crystal; symmetry; system; measured; theory; remark; cell volume per atom [Å³ per atom]
rhombohedral PbZnTe₂; R3m, rhombohedral; -; -; PET-OMat-S (machine-learned potential); -; 38
tetragonal KScZr₂O₆; P4/mmm, tetragonal; -; -; SevenNet-l3i5 (machine-learned potential); -; 14
cubic Cs₂ReCl₆ (cesium hexachlororhenate); Fm3̄m, cubic; -; volume 29.96 Å³/atom (diffraction); SevenNet-l3i5 (machine-learned potential); -; 33
tetragonal TmFe₈CoGe₂; I4₁/amd, tetragonal; -; -; PBE; -; 13
monoclinic Hf₃VO₈; C2/m, monoclinic; -; -; SevenNet-l3i5 (machine-learned potential); -; 12
rhombohedral AgLiCl₂; R3̄m, rhombohedral; -0.5% [0001] uniaxial strain; -; PBE+D3; -; 19
zinc blende gallium(III) nitride; -; -; GaN (P63mc): volume 11.52 Å³/atom (diffraction); SevenNet-l3i5+D3(BJ) (machine-learned potential); -; 12
AgNiAl2; Pmm2; at 16 GPa; -; MACE-MPA-0 (machine-learned potential); -; 13
hexagonal Ti₄MoN₅; P6̄m2, hexagonal; -; -; revPBE; -; 10
tetragonal MoGaAs; I4mm, tetragonal; biaxially strained by -0.8% in the (110) plane; -; PET-OMAD-S (machine-learned potential); -; 15
tetragonal RbKMnF₄; I4mm, tetragonal; -; -; PBEsol+U; -; 17
cubic Ir₃MnN; Pm3̄m, cubic; -; -; PET-OMat-S (machine-learned potential); not the ground state; 14